Computed values

[PET-OMAD-S (machine-learned potential)] Hf3ZrN4 (space group P4/mmm): formation energy from the elements = -1.9 eV atom⁻¹
[DFT (PBE)] zincblende zinc(II) sulfide: formation energy from the elements = -0.8 eV atom⁻¹; vs observed: formation enthalpy -206 kJ/mol (sphalerite, 298 K)
[PET-OMAD-S (machine-learned potential)] hafnium vanadium nitride (Hf2VN3) (space group #164): formation energy from the elements = -1.6 eV atom⁻¹
[PET-OMAD-S (machine-learned potential)] scandium carbide (ScC2) (space group #191) (remark: doubtful: it relaxed to a cell whose proportions differ from the given one's by over 8%): formation energy from the elements = 0.2 eV atom⁻¹
[PET-OMAD-S (machine-learned potential)] vanadium tantalum nitride (VTa3N4) (space group #187): formation energy from the elements = -1.3 eV atom⁻¹
[DFT (PBEsol)] W3Cu intermetallic (space group #221): formation energy from the elements = 0.3 eV atom⁻¹
[AM05] titanium palladium silicide (TiPdSi) (space group #216): formation energy from the elements = -0.7 eV atom⁻¹
[DFT (PBEsol)] B2 ScPt (space group Pm-3m): formation energy from the elements = -1.2 eV atom⁻¹; vs observed: formation enthalpy -209.6 kJ/mol, or -1.086 eV/atom
[DFT (PBE)] magnesium sulfide (Mg3S2) (space group #155) (remark: doubtful: it includes the strain energy of another functional's geometry): formation energy from the elements = -0.6 eV atom⁻¹
[r2SCAN+rVV10] cadmium indium gallium telluride (CdInGaTe4) (space group #82) (remark: doubtful: it includes the strain energy of another functional's geometry): formation energy from the elements = -0.5 eV atom⁻¹
[PET-MAD-S 1.6 (machine-learned potential)] PdAg2Sn intermetallic (space group #225): formation energy from the elements = 0.0 eV atom⁻¹
[DFT (r2SCAN)] lanthanum lithium germanide (LaLiGe) (space group #186): formation energy from the elements = -0.8 eV atom⁻¹
[DFT (r2SCAN)] C15 TaV2 (space group Fd-3m): formation energy from the elements = -0.1 eV atom⁻¹
[DFT (PBE)] titanium tantalum carbide (TiTa2C3) (space group #164) (remark: doubtful: it includes the strain energy of another functional's geometry): formation energy from the elements = -0.8 eV atom⁻¹
[r2SCAN+D3(BJ)-ATM] LaAuSn intermetallic (space group #186): formation energy from the elements = -1.0 eV atom⁻¹
[PET-OMat-S+D3(BJ) (machine-learned potential)] scandium aluminum nitride (ScAlN2) (space group #160): formation energy from the elements = -1.5 eV atom⁻¹
[PET-OMat-S (machine-learned potential)] MgPb3Se4 (space group Pm-3m): formation energy from the elements = -0.6 eV atom⁻¹
[DFT (PBEsol)] W3Ag intermetallic (space group #65): formation energy from the elements = 0.3 eV atom⁻¹
[DFT (PBE)] Ti3AlC (space group Pm-3m): formation energy from the elements = -0.6 eV atom⁻¹
[DFT (PBEsol)] tantalum tungsten nitride (Ta2WN3) (space group #187): formation energy from the elements = -1.0 eV atom⁻¹
[DFT (LDA)] Ag3VSe4 (space group I-43m) (remark: doubtful: it includes the strain energy of another functional's geometry): formation energy from the elements = -0.1 eV atom⁻¹
[DFT (PBEsol)] TiRu2Al intermetallic (space group #123): formation energy from the elements = -0.7 eV atom⁻¹
[DFT (r2SCAN)] Au2CuIn intermetallic (space group #156): formation energy from the elements = 0.1 eV atom⁻¹
[PET-OMat-S (machine-learned potential)] CoNi3Al4 intermetallic (space group #229): formation energy from the elements = -0.6 eV atom⁻¹
[DFT (PBEsol)] RuCuAl intermetallic (space group #216): formation energy from the elements = 0.3 eV atom⁻¹
[DFT (r2SCAN)] TaMo2 intermetallic (space group #139): formation energy from the elements = -0.2 eV atom⁻¹
[DFT (r2SCAN)] TaRhCo2 intermetallic (space group #123) (remark: doubtful: it includes the strain energy of another functional's geometry): formation energy from the elements = -0.2 eV atom⁻¹
[r2SCAN+D4] LiZnPS4 (lithium zinc thiophosphate) (space group #82) (remark: doubtful: it includes the strain energy of another functional's geometry): formation energy from the elements = -0.8 eV atom⁻¹
[MACE-MPA-0 (machine-learned potential)] tantalum vanadium nitride (Ta2VN3) (space group #174): formation energy from the elements = -0.9 eV atom⁻¹
[PET-OMat-S (machine-learned potential)] aluminum gallium phosphide (AlGa3P4) (space group #121): formation energy from the elements = -0.5 eV atom⁻¹
[DFT (PBEsol)] Cr2B (dichromium boride) (space group #140): formation energy from the elements = -0.4 eV atom⁻¹
[DFT (PBE)] Mg4AgAu3 intermetallic (space group #229): formation energy from the elements = -0.5 eV atom⁻¹